{"formula": "γ-InSe", "case": "-1% uniaxial deformation along [1-100]", "experiment": "unstrained InSe (layered, R3m): electron mass = 0.081 m_e (along c, cyclotron resonance)", "xc": "rev-vdW-DF2", "remark": "doubtful: the gap is so narrow that the bands may be inverted", "electron effective mass [m_e]": 0.05}
{"formula": "LaCoPtSi2", "sg": "P4/nmm", "case": "spins alternating (100) planes", "xc": "HSE", "magnetization M [μB/atom]": 0.00}
{"formula": "NaPbMnH6", "sg": "F-43m", "xc": "MACE-MPA-0 (machine-learned potential)", "min. optical phonon freq. at Γ (imag. as negative) [cm-1]": -100.3}
{"formula": "tetragonal WOCl4", "sg": "I4, no. 79", "experiment": "volume = 23.94 Å³/atom (diffraction)", "xc": "r²SCAN+rVV10", "volume [Å³ per atom]": 22.9}
{"formula": "orthorhombic vanadium cobalt silicide (VCoSi)", "sg": "Pnma, no. 62", "case": "sheared by +1.8% between the [100] and [010] axes", "xc": "r²SCAN", "calculated electronic band gap [eV]": 0.00}
{"formula": "TiNi6Ge", "sg": "P4/mmm", "xc": "r²SCAN+rVV10", "DOS within ~0.2 eV of EF [states/eV per atom]": 0.452}
{"formula": "monoclinic zinc nitride (ZnN6)", "sg": "C2, no. 5", "case": "pressurized to 6 GPa", "xc": "r²SCAN", "calculated electronic band gap [eV]": 3.02}
{"formula": "In4Ga3N6Sb", "sg": "R3m", "xc": "GGA-PBEsol", "volume [Å³ per atom]": 15.9}
{"formula": "monoclinic KC2N2I", "sg": "C2/m, no. 12", "case": "+1% uniaxial deformation along [010]", "xc": "GLLB-SC", "calculated electronic band gap [eV]": 6.99}
{"formula": "Mg3HfTi2Pd6", "sg": "Cmmm", "xc": "GGA-PBEsol", "DOS within ~0.4 eV of EF [states/eV per atom]": 0.856}
{"formula": "rhombohedral aluminum molybdenum carbide (Al3MoC4)", "sg": "R-3m, no. 166", "xc": "PET-MAD-S 1.6 (machine-learned potential)", "E_form [eV/atom]": 0.31}
{"formula": "anti-Ruddlesden–Popper Ca4As2O", "xc": "GGA-PBEsol", "harmonic average of the effective mass of holes over crystal directions [m_e]": 0.429}
{"formula": "tetragonal intermetallic CrFe2Ni9", "sg": "P4/mmm, no. 123", "xc": "WC", "DOS within ~0.4 eV of EF [states/eV per atom]": 1.032, "spin polarization near the Fermi level [%]": -10.99, "largest atomic spin magnetic moment [μ_B]": 2.908}
{"formula": "monoclinic cobalt iridium silicide (CoIr2Si4)", "sg": "C2/m, no. 12", "xc": "SevenNet-l3i5 (machine-learned potential)", "bulk elastic modulus [GPa]": 170}
{"formula": "Sr4CaO5", "sg": "I4/m", "xc": "GGA-PBEsol", "calculated electronic band gap [eV]": 3.22}
{"formula": "TaSe2", "sg": "R-3m", "xc": "RPA@r²SCAN", "remark": "doubtful: it includes the strain energy of another functional's geometry", "E_form [eV/atom]": -0.86}